Calculated properties

Compound; Symmetry; System; Method; Remark; Result; expt.
RuCuSn; #129; -; PET-MAD-S 1.6 (machine-learned potential); without LO-TO splitting; highest Γ-point phonon frequency 207 cm⁻¹; -
double perovskite Ba2YSbO6; -; -; GW (G₀W₀@r2SCAN); -; theoretical E_g^dir 6.186 eV; -
Y3CuZn2; #164; -; PET-OMAD-S (machine-learned potential); -; heat of formation -0.31 eV per atom; -
ZrCu2Ni2Ga; #44; -; r2SCAN; -; "a 4.751 Å; b-axis lattice constant 4.905 Å; c 6.793 Å; ρ_calc 8.506 g cm⁻³; mean nearest-neighbour distance 2.520 Å; shortest Ga–X distance (X in the first shell) 2.781 Å"; -
Al4TeSe2S; #6; -; MS2; doubtful: it includes the strain energy of another functional's geometry; heat of formation -0.76 eV per atom; -
L21 TiCu2Al; -; biaxially strained by -1% in the (110) plane; r2SCAN+D3(BJ)-ATM; -; "DOS within ~0.2 eV of E_F 0.388 states/eV per atom; average electron speed at the Fermi level 5.419 10⁵ m/s; strain energy per atom 2.663 meV atom⁻¹; ⟨σ_∥⟩ (tension positive) -3.307 GPa"; -
FeAuNi; #107; -; PBEsol; -; heat of formation 0.09 eV per atom; -
Zr3SSeTe4; #156; -; rVV10; -; minimum optical phonon frequency ω_min at the Γ point (imaginary modes negative) 18.94 cm⁻¹; -
Al3P2Sb; #156; under uniaxial strain of -0.8% in the [11-20] direction; PET-OMAD-S+D3(BJ) (machine-learned potential); -; volume 22.3 Å^3/atom; -
SnGe4SiN8; #160; -; PET-OMat-S (machine-learned potential); -; "minimum optical phonon frequency ω_min at the Γ point (imaginary modes negative) 117.9 cm⁻¹; isotropic average of the lattice thermal conductivity tensor at 300 K 19.45 W/(m K); lattice thermal conductivity perpendicular to the c axis at 300 K 17.93 W/(m K); κ_ph ∥ c at 300 K 22.47 W/(m K); orientation-averaged phonon thermal conductivity at 300 K for isotopically pure material 20.56 W/(m K)"; -
Sr6SnGeNF; F-43m; -; PBEsol+D3(BJ); -; volume 25.7 Å^3/atom; -
BeCdGeS4; I-4; -; LDA; -; theoretical energy band gap 2.13 eV; -
InAl4N5; #44; -; HSEsol; -; theoretical energy band gap 3.37 eV; Al0.8In0.2N (alloy, P63mc): band gap = 4.44 eV (film, in the basal plane, 300 K, spectroscopic ellipsometry)
RbAlPH; #186; biaxially strained by +1.5% in the (0001) plane; HSE06; -; minimum optical phonon frequency ω_min at the Γ point (imaginary modes negative) 60.87 cm⁻¹; -
Hf2ZrRh; #123; -; rSCAN; doubtful; average electron speed at the Fermi level 3.215 10⁵ m/s; -
Li2MgHgF6; #146; under uniaxial strain of +2% in the [0001] direction; PBEsol; without LO-TO splitting; highest Γ-point phonon frequency 436 cm⁻¹; -
Be2Mg2SeTe3; #115; -; DD-RSH-CAM; -; theoretical E_g^dir 3.192 eV; -
ZrFeRhGa; #216; biaxially strained by -0.75% in the (001) plane; r2SCAN; -; theoretical energy band gap 0.00 eV; -
Cs2KRbCa4Sb4; #107; -; optB88-vdW; -; "modulus of rigidity (Hill average) 8.82 GPa; Young's modulus (Voigt–Reuss–Hill average) 22.97 GPa; maximum zone-centre phonon frequency ω_max of the modelled cell 221.8 cm⁻¹; mixing enthalpy with respect to P4mm CsRbCa2Sb2 and P4mm CsKCa2Sb2 0.183 meV atom⁻¹; Voigt-Reuss-Hill Poisson ratio ν_VRH 0.302; isotropic aggregate V_P 3.007 km/s"; -
Hf2TaMoC4; #139; -; rMS-RPBEl; -; theoretical energy band gap 0.00 eV; -
MgCu2SiO3Se; #8; -; r2SCAN; -; minimum optical phonon frequency ω_min at the Γ point (imaginary modes negative) 46.60 cm⁻¹; -
Ag2RuBr6; #148; -; optB88-vdW; -; maximum local spin moment 1.034 μ_B; -
Nb4GeSiN2; P-6m2; -; N12; -; DOS within ~0.2 eV of E_F 0.494 states/eV per atom; -
MgZn3Y2Si4; #69; -; PET-MAD-S 1.6 (machine-learned potential); -; volume 17.9 Å^3/atom; -